With DFT-LDA, we obtain for 2H-carborundum (+1% biaxial strain in the (0001) plane) a volume of 10.3 Å³ per atom. When unstrained SiC (P63mc) is measured, the volume is 10.34 Å³/atom (diffraction). Calculations on HfO6Sr2Ti (#12) with MACE-MPA-0 (machine-learned potential) yield a volume of 13.1 Å³ per atom. Calculations on A-type yttrium sesquioxide (+1% biaxial strain in the (11-20) plane) with MS2 yield a volume of 13.6 Å³ per atom. When unstrained Y2O3 (Ia-3) is measured, the volume is 15.07 Å³/atom (298 K, diffraction). Calculations on willemite-II trisilicon tetranitride (#220) with PET-OMat-S+D3(BJ) (machine-learned potential) yield a volume of 9.6 Å³ per atom. Experimentally, Si3N4 (P63/m) has a volume of 10.39 Å³/atom (150 K, diffraction). Calculations on CsCl-type MgPd (+2% uniaxial strain along [001]) with LAK yield a volume of 16.4 Å³ per atom. In experiments on unstrained MgPd (Pm-3m), the volume is 15.19 Å³/atom (diffraction). With CHGNet 0.3.0 (machine-learned potential), we obtain for titanium orthosilicate (#5) (+2% biaxial strain in the (001) plane) a volume of 21.1 Å³ per atom. Calculations on iron monosulfide (#194) with MACE-MPA-0 (machine-learned potential) yield a volume of 12.4 Å³ per atom. In experiments on FeS (P-62c), the volume is 15.08 Å³/atom (294 K, diffraction). Calculations on Li2TaNbO6 (C2) (-1.5% biaxial strain in the (001) plane) with DFT-LDA yield a volume of 11.0 Å³ per atom. With r2SCAN+D3(BJ), we obtain for AlScTe3 (#156) a volume of 31.4 Å³ per atom. Calculations on Ba2Si5Sn3Sr2 (#8) (-2% biaxial strain in the (001) plane) with DFT (PBE) yield a volume of 28.5 Å³ per atom. With DFT-LDA, we obtain for Al2N3Y (#36) a volume of 12.0 Å³ per atom. With DFT (PBE), we obtain for cubic SrTiO3 (Pm-3m) (+1% uniaxial strain along [001]) a volume of 12.3 Å³ per atom. When unstrained SrTiO3 (Pm-3m) is measured, the volume is 11.91 Å³/atom (diffraction). With DFT (PBE), we obtain for Mg3B5C (Amm2) a volume of 9.2 Å³ per atom. Calculations on Al2LaO6Y (#44) with DFT (PBE) yield a volume of 10.8 Å³ per atom. Calculations on PtAg3 (Pm-3m) with r2SCAN meta-GGA yield a volume of 16.7 Å³ per atom. Calculations on AlGaO3 (#161) (+2.4% biaxial strain in the (0001) plane) with DFT-LDA yield a volume of 9.2 Å³ per atom. Calculations on CoNiPt2Si4 (#6) with DFT (PBE) yield a volume of 13.7 Å³ per atom. With r2SCAN meta-GGA, we obtain for ferric fluoride (#221) (+1.6% biaxial strain in the (001) plane) a volume of 14.8 Å³ per atom. In the lab, unstrained FeF3 (R-3c) shows a volume of 12.98 Å³/atom (diffraction). With DFT-LDA, we obtain for GeSi5 (#44) a volume of 19.9 Å³ per atom. With DFT (PBEsol), we obtain for CNbSSc (#160) (-1.6% uniaxial strain along [0001]) a volume of 13.8 Å³ per atom. Calculations on CuPt-ordered GaAlAs2 (R3m) with MACE-MPA-0 (machine-learned potential) yield a volume of 23.5 Å³ per atom. Calculations on NiO6Zn5 (#156) (-2% biaxial strain in the (0001) plane) with CHGNet 0.3.0 (machine-learned potential) yield a volume of 12.2 Å³ per atom. Calculations on C2Nb3 (#194) with DFT (PBEsol) yield a volume of 13.0 Å³ per atom. Calculations on sphalerite (zinc monosulfide) (+0.8% uniaxial strain along [001]) with DFT (PBEsol) yield a volume of 19.2 Å³ per atom. Experimentally, unstrained ZnS (F-43m) has a volume of 20.51 Å³/atom (diffraction).